tetragonal Ta4MoWFe2 in P4/mmm, SL with (m, n) = (1, 1)
functional: LDA
elastic constant C13: 172.0 GPa
elastic constant C33: 443.1 GPa
elastic constant C44: 66.12 GPa
largest spin moment on one atom: 0.593 μB
orbital moment of the most magnetic element: 0.042 μB
Poisson's ratio (Hill average): 0.354

MnIrPt2 in P4/mmm
functional: r2SCAN
remark: not the ground state
elastic constant C13: 187.8 GPa
elastic constant C33: 377.1 GPa
elastic constant C44: 150.1 GPa
largest spin moment on one atom: 3.930 μB
orbital moment of the most magnetic element: 0.055 μB
Poisson's ratio (Hill average): 0.286

MoFePt2 in P4/mmm
functional: r2SCAN
elastic constant C13: 169.6 GPa
elastic constant C33: 387.2 GPa
elastic constant C44: 134.5 GPa
highest zone-centre vibration of the computed cell: 252.5 cm⁻¹
largest spin moment on one atom: 3.291 μB
orbital moment of the most magnetic element: 0.059 μB

FeIr4ZnGa2 in P4/mmm
functional: LDA
elastic constant C13: 217.9 GPa
elastic constant C33: 373.7 GPa
elastic constant C44: 129.0 GPa
largest spin moment on one atom: 3.049 μB
orbital moment of the most magnetic element: 0.058 μB
Poisson's ratio (Hill average): 0.329

NpAlGa in P6/mmm, 1 + 1 superlattice
functional: PBEsol
elastic constant C13: 54.70 GPa
elastic constant C33: 127.9 GPa
elastic constant C44: 94.90 GPa
largest spin moment on one atom: 3.097 μB
Poisson's ratio (Hill average): 0.285
longitudinal speed of sound in a polycrystal: 3.760 km/s

hexagonal NpAl2 in P6/mmm
functional: PBEsol
elastic constant C13: 51.73 GPa
elastic constant C33: 141.0 GPa
elastic constant C44: 93.90 GPa
highest zone-centre vibration of the computed cell: 309.1 cm⁻¹
largest spin moment on one atom: 3.105 μB
Poisson's ratio (Hill average): 0.225
observed: NpAl2 (Fd-3m): ordered moment 1.5 μB (polycrystal, for Np, neutron diffraction)

tetragonal Co3Pt in P4/mmm
functional: PBEsol
elastic constant C13: 198.2 GPa
elastic constant C33: 315.1 GPa
elastic constant C44: 159.2 GPa
highest zone-centre vibration of the computed cell: 256.6 cm⁻¹
largest spin moment on one atom: 1.740 μB
Poisson's ratio (Hill average): 0.293

Ti4Fe3Ir in P4/mmm
functional: LDA
elastic constant C13: 185.1 GPa
elastic constant C33: 333.4 GPa
elastic constant C44: 70.30 GPa
largest spin moment on one atom: 0.157 μB
Poisson's ratio (Hill average): 0.345
longitudinal speed of sound in a polycrystal: 6.113 km/s